PBE+U predicts that Na4CoO3 [No. 9] has a maximum spin magnetic moment on a single atom of 2.570 μB.
r2SCAN meta-GGA predicts that AgCoO2 [R-3m] (on the lattice of NaCoO2) has a computed direct band gap of 1.169 eV.
r2SCAN meta-GGA gives a two-dimensional crystal of CaI2 (calcium iodide) an effective mass of electrons of 0.65 mₑ.
DFT (PBE) predicts that In2GaAs3 [No. 156] has a V/N of 27.7 A^3/atom.
DFT-LDA predicts that ZrGeO4 (zirconium germanate) [No. 14] (remark: doubtful: it includes the strain energy of another functional's geometry) has a ΔHf of -2.85 eV per atom.
DFT (PBE) gives Cu2TlInSe4 [No. 82] ([001] axis strained uniaxially by -1.2%) an avg. transverse strain εT of 0.469 %.
GW (G0W0 from PBE) gives SnSiO4 [No. 65] a computed energy gap of 4.14 eV.
r2SCAN meta-GGA predicts that W2IrAg [No. 25] has an average DOS within approximately ±0.2 eV of the Fermi level of 0.653 states/eV per atom and an avg. Fermi velocity vF of 3.952 10⁵ m/s.
MACE-MPA-0 (machine-learned potential) predicts that TlCu2Br3 [Cmcm] has a V/N of 29.2 A^3/atom.
LAK predicts that PbSrPt2O6 [No. 187] has a ΔHf of -1.29 eV per atom.
PBE+U gives NiAs2O4 [No. 135] a total magnetic moment per atom of 0.00 μB per atom.
r2SCAN meta-GGA gives CdZnIn4O8 [No. 216] ([001] axis strained uniaxially by +0.75%) a density of 6.751 g/cm^3, an average nearest-neighbor distance of 2.131 angstrom, a shortest Cd–neighbor distance in the first coordination shell of 2.175 angstrom, a longest Cd bond length in the first coordination shell of 2.175 angstrom and an avg. transverse strain εT of -0.282 %.
Measurements on unstrained SiO2 (C2221) find a volume of 15.08 Å³/atom (diffraction). PBE+D3(BJ) gives orthorhombic tridymite (silica) [No. 20] ((001) biaxial strain, ε = +1%) a V/N of 13.7 A^3/atom.
revPBE gives Pt3Rh [No. 65] (remark: doubtful: it includes the strain energy of another functional's geometry) a ΔHf of 0.03 eV per atom.
SevenNet-0 (machine-learned potential) predicts that MoV3O8 [No. 8] (pressure: 9 GPa) has a V/N of 11.8 A^3/atom.
DFT (PBE) predicts that a two-dimensional crystal of PbSnCl4 (uniaxial strain of +2% parallel to the shortest primitive vector) has a VBM depth below vacuum of 6.81 eV.